Computed values

## RuCoPbO₆ (P312, #149), at 8 gigapascals
v2-sregTM results
net magnetic moment: 0.31 μB per atom

## YCuMnGe2 (I-4m2), -1.5% uniaxial strain along [110]
PBEsol+SOC results
net magnetic moment: 0.65 μB per atom

## TiIrCoAl (F-43m, #216), at 4 gigapascals
GGA-PBEsol results
net magnetic moment: 0.25 μB per atom

## ilmenite MnIrO₃
GGA-PBEsol results
remark: not the ground state
net magnetic moment: 0.00 μB per atom

## Sc₃Ti₂GaCo₆ (Immm, #71)
GGA-PBEsol results
net magnetic moment: 0.15 μB per atom

## Heusler Co₂MnGa (Fm-3m, #225), +2% biaxial strain parallel to (111), zero out-of-plane strain
TPSS results
net magnetic moment: 1.04 μB per atom
expt.: unstrained Co2MnGa (L21, Fm-3m): saturation moment per atom = 1.01 μB (spontaneous magnetisation at 4.2 or 5 K)

## BaMn₂Sn₂ (I4/mmm, #139), +2.25% [100]/[001] shear strain
GGA-PBEsol results
net magnetic moment: 0.00 μB per atom

## TiRhAl₂ (I4/mmm, #139), at 4.5 gigapascals
GGA-PBEsol results
net magnetic moment: 0.32 μB per atom

## Fr2MoOBr5 (I4mm), on the lattice of Fr2MoOCl5
r²SCAN results
net magnetic moment: 0.11 μB per atom

## Co₃Al₂Si (P4/mmm, #123)
BEEF-vdW results
net magnetic moment: 0.21 μB per atom

## NiCo2Sn2 (P-6m2)
LDA results
remark: not the ground state
net magnetic moment: 0.35 μB per atom

## FeAu₃ (Pmmn, #59), at the lattice parameters of TaAu₃
LDA results
net magnetic moment: 0.80 μB per atom
expt.: unstrained FeAu3 (alloy, Fm-3m): saturation moment per atom = 0.725 μB

## V₃In (Pm-3n, #223)
HSE06 results
net magnetic moment: 0.51 μB per atom

## double perovskite Ba₂HoSbO₆, -1.5% isotropic strain within the (001) plane
GGA-PBEsol results
remark: not the ground state
net magnetic moment: 0.40 μB per atom

## FeRh₄Ge₃ (P4/mmm, #123), at the lattice parameters of FeCo₄Ge₃
HSE06 results
net magnetic moment: 0.50 μB per atom

## Ni₇Ag (Fm-3m, #225), at the lattice parameters of Pd₇Ag
GGA-PBEsol results
net magnetic moment: 0.60 μB per atom

## CaReBr₅Cl (P1, #1)
r²SCAN results
remark: not the ground state
net magnetic moment: 0.38 μB per atom

## Cr2Se3 (R-3c)
r2SCAN+SOC results
net magnetic moment: 1.20 μB per atom

## L12 CrPd₃ (Pm-3m, #221)
rVV10 results
remark: not the ground state
net magnetic moment: 0.68 μB per atom

## MnFe₂Pt (R-3m, #166)
optB88-vdW results
remark: not the ground state
net magnetic moment: 2.25 μB per atom

## Gd₆As₂PSb₃ (C2/m, #12)
HSE12 results
net magnetic moment: 3.50 μB per atom

## Mn₂AlSi (P4/mmm, #123)
r²SCAN results
remark: doubtful: the cells may be in different spin or electronic states, so their differences needn't come from the stated change
net magnetic moment: 0.68 μB per atom

## Fe₂Co₃Ni (P4mm, #99)
PBEsol+SOC results
net magnetic moment: 1.76 μB per atom

## AgMnInTe₃ (P1, #1)
HSE06 results
net magnetic moment: 0.00 μB per atom

## copper metavanadate (CuV₂O₆) (P-1, #2), -1% [001] uniaxial strain
GGA-PBEsol results
net magnetic moment: 0.11 μB per atom

## VRuFe₄ (F-43m, #216)
TM results
remark: doubtful
net magnetic moment: 1.09 μB per atom

## PrRhSi (P4/nmm, #129)
LDA+SOC results
remark: 4f moments left out
net magnetic moment: 0.00 μB per atom

## Co₂ZnSn (Fm-3m, #225), +2.4% isotropic strain within the (110) plane
PBEsol+SOC results
net magnetic moment: 0.11 μB per atom

## TiAu₂ (P2/m, #10)
r²SCAN results
net magnetic moment: 0.50 μB per atom

## Ti₄WCu₃ (P4/mmm, #123)
r²SCAN results
net magnetic moment: 0.27 μB per atom

## Ba₂SrNiO₄ (C2/c, #15)
PBEsol+SOC results
net magnetic moment: 0.25 μB per atom

## Ba₂CrVSO₅ (I4mm, #107)
WC results
remark: not the ground state
net magnetic moment: 0.30 μB per atom